Simulation summary

## IrIn$_5$ in I4/mcm, #140
GGA-PBEsol results
calculated VBM–CBM gap: 0.00 eV

## La$_2$Rh$_2$Au in P2/m, #10
rVV10 results
calculated VBM–CBM gap: 0.00 eV

## (100)-oriented ordered InAs$_{0.8}$Sb$_{0.2}$ surface in Imm2, #44, 6.6 Å thick layer
HISS+SOC results
calculated VBM–CBM gap: 1.05 eV

## (110)-oriented Ti$_3$CuZn$_2$ surface in P4/mmm, #123, 3.9 Å thick layer
HSE06 results
calculated VBM–CBM gap: 0.00 eV

## MgCu2SiSSe3 in Cm
HSE06 results
calculated VBM–CBM gap: 2.25 eV

## Sc$_4$Ru$_3$Si in P4/mmm, #123
optB88-vdW results
calculated VBM–CBM gap: 0.00 eV

## CaAl2Se4 in I422, (100) surface, 3.7 Å film
HISS results
calculated VBM–CBM gap: 4.13 eV

## EuMg$_2$Ge$_2$ in Fmmm, #69
GGA-PBEsol results
calculated VBM–CBM gap: 0.00 eV

## ZrTaAlC in P6$_3$mc, #186
HSE06 results
calculated VBM–CBM gap: 0.00 eV

## (010)-oriented Cu$_2$CdIn$_2$Se$_5$ surface in Cm, #8, 8.3 Å thick layer
HSE06 results
calculated VBM–CBM gap: 1.42 eV

## (10$\bar{1}$0)-oriented CoIn$_8$ surface in P$\bar{6}$2m, #189, 6.7 Å thick layer
HISS results
calculated VBM–CBM gap: 0.00 eV

## V$_5$Mo in C2/m, #12
GGA-PBEsol results
calculated VBM–CBM gap: 0.00 eV

## NiBiTe in P3m1, (11-20) surface, 16.0 Å film
r²SCAN results
calculated VBM–CBM gap: 0.00 eV

## In2AlAs2Sb in C2/m
GGA-PBEsol results
calculated VBM–CBM gap: 0.00 eV

## Mg$_4$Sc$_5$Ni in P4/mmm, #123
r²SCAN results
calculated VBM–CBM gap: 0.00 eV

## (11$\bar{2}$0)-oriented Ga$_4$BP$_4$Sb surface in R3m, #160, 7.6 Å thick layer
HISS results
calculated VBM–CBM gap: 1.25 eV

## Nb2WMo, (110) film, about 9 Å thick
HSE06 results
calculated VBM–CBM gap: 0.00 eV

## (100)-oriented Zr$_3$CoSi$_2$ surface in Pnma, #62, 10.5 Å thick layer
r²SCAN results
calculated VBM–CBM gap: 0.00 eV

## ordered MgAs$_{1.75}$P$_{0.25}$ in P1, #1
HSE06 results
calculated VBM–CBM gap: 1.83 eV

## (001)-oriented Au$_2$Cu$_3$Al$_2$ surface in C2/m, #12, 12.6 Å thick layer
r²SCAN+SOC results
calculated VBM–CBM gap: 0.00 eV

## (001)-oriented IrSbTe surface in P2$_1$3, #198, 12.8 Å thick layer
HSE06 results
calculated VBM–CBM gap: 0.81 eV

## Cs$_2$P$_3$ in Fmmm, #69
GW (G0W0 from r²SCAN) results
calculated VBM–CBM gap: 2.14 eV

## (110)-oriented AuCu surface in I4$_1$/amd, #141, 12.0 Å thick layer
r²SCAN results
calculated VBM–CBM gap: 0.00 eV

## TaCaNO₂ in I4/mcm, (100)-oriented surface, 10.9 Å thick film
GGA-PBEsol results
calculated VBM–CBM gap: 1.64 eV
lab value: bulk TaCaNO2 (alloy, Pnma): band gap 2.44 eV

## Sc6As3Sb2Bi in C2/m
SCAN results
calculated VBM–CBM gap: 0.00 eV

## (11$\bar{2}$0)-oriented NaLi$_2$LaP$_2$ surface in P$\bar{3}$m1, #164, 8.6 Å thick layer
GGA-PBEsol results
calculated VBM–CBM gap: 1.13 eV

## RbLi2SbBr6 in R-3
HISS+SOC results
calculated VBM–CBM gap: 3.79 eV

## In3AlSb3As in Amm2
GGA-PBEsol results
calculated VBM–CBM gap: 0.00 eV

## SrCoO$_6$At in P312, #149
HSE06 results
calculated VBM–CBM gap: 2.69 eV

## MgBi$_2$O$_4$ in C2/m, #12
PBEsol+D3(BJ) results
calculated VBM–CBM gap: 2.20 eV

## Mg5SSe4 in Imm2
evGW0@r²SCAN results
calculated VBM–CBM gap: 4.45 eV

## (010)-oriented ScZr$_7$ surface in Immm, #71, 9.8 Å thick layer
N12 results
calculated VBM–CBM gap: 0.00 eV